Calculated properties

Task: estimate the MACE-MPA-0 (machine-learned potential) result for triclinic ordered Hf0.25Zr0.75O2 (#1).
Answer: volume 12.2 A^3/atom

Task: estimate the MACE-MPA-0 (machine-learned potential) result for cubic NbScMg2O6 (#225).
Answer: volume 13.1 A^3/atom

Task: estimate the r²SCAN+SOC result for WRu2Cu (Ama2).
Answer: volume 13.6 A^3/atom

Task: estimate the vdW-DF2 result for kesterite SnZnCu2Se4.
Answer: volume 26.4 A^3/atom
When SnZnCu2Se4 (I-42m) is measured, the volume is 22.93 Å³/atom (diffraction).

Q: What does DFT-r2SCAN give for trigonal VTiZr2N4 (#156)?
A: The volume is 10.5 A^3/atom.

Q: What does DFT-PBEsol give for ScAlRu2 (Fm-3m)?
A: The volume is 14.5 A^3/atom.

Task: estimate the DFT-PBEsol result for tetragonal Ga2Te5 (#87).
Answer: volume 30.2 A^3/atom

Task: estimate the SCAN+rVV10 result for gamma-H4NBr (P4/nmm).
Answer: volume 10.6 A^3/atom
Experiment gives it a volume of 11.70 Å³/atom (diffraction).